First-principles data

| formula | space group | system | method | result | lab value |
|---|---|---|---|---|---|
| trigonal S1 Se1 Zn2 | #156 | P = 1 GPa | LDA+U | cell volume per atom 19.4 Å3/atom | - |
| orthorhombic Cu3 Ir1 | #25 | - | PET-MAD-S 1.6 (machine-learned potential) | compression modulus 184 GPa | - |
| tetragonal Au2 Ba1 O2 | #141 | - | SCAN+rVV10 | cell volume per atom 18.8 Å3/atom | - |
| rhombohedral Al1 As1 In1 P1 | #160 | P = 2 GPa | DFT (r2SCAN) | length of lattice vector a 4.060 Å; unit-cell edge length c 19.85 Å; volumetric mass density 4.355 g/cm^3; mean distance to the closest neighbouring atom 2.413 Å; minimum distance from P to its nearest neighbors 2.338 Å; maximum distance from P to its first-shell neighbors 2.511 Å | - |
| YRh2NiB | P4/mmm | - | r2SCAN+rVV10 | cell volume per atom 13.8 Å3/atom | - |
| tetragonal Rh1 W1 Zr2 | #123 | - | DFT (r2SCAN) | E_form -0.38 eV atom⁻¹ | - |
| cubic As1 Li3 | #223 | in the unit cell of Li3P | PBEsol+SOC | calculated electronic band gap 0.74 eV | - |
| orthorhombic Bi2 O2 S1 | #58 | - | LAK | calculated electronic band gap 1.54 eV | - |
| tetragonal Cl5 Na2 Sc1 | #123 | - | SCAN+rVV10 | E_form -2.12 eV atom⁻¹ | - |
| monoclinic B2 Br1 I5 | #6 | - | rVV10 | calculated electronic band gap 2.41 eV | - |
| tetragonal Ag2 Mg1 S4 Si1 | #121 | - | DFT (r2SCAN) | compression modulus 64 GPa | - |
| tetragonal Nb1 W1 | #129 | - | PBEsol+DMFT | largest lasting magnetic moment of any d shell in the paramagnetic regime 0.055 μB; instantaneous d-shell moment (maximum over sites) 1.720 μB; QP mass enhancement 1.049 | - |
| beta-InSe | - | - | HSE06+D3 | calculated electronic band gap 1.29 eV | band gap = 1.27 eV (300 K, optical absorption) |
| tetragonal C1 Mo2 Si2 Sr1 | #123 | sheared by +2.4% between the [100] and [001] axes | DFT (PBEsol) | DOS near EF (about ±0.2 eV) 0.474 states/eV per atom; strain energy per atom 2.584 meV atom⁻¹; shear stress 2.135 GPa | - |
| NaLiCa2SbP | Pm | - | DFT (PBEsol) | modulus of rigidity (Hill average) 15.14 GPa; Hill-averaged Young's modulus 39.66 GPa; max. Γ phonon freq. (computed cell) 341.1 cm-1; polycrystalline Poisson's ratio ν (Hill average) 0.310; speed of sound (longitudinal, polycrystalline) 4.518 km/s; transverse sound velocity vt of the polycrystalline aggregate 2.373 km/s | - |
| Hg4OTe3 | P3m1 | - | DFT-LDA | DOS near EF (about ±0.2 eV) 0.154 states/eV per atom | - |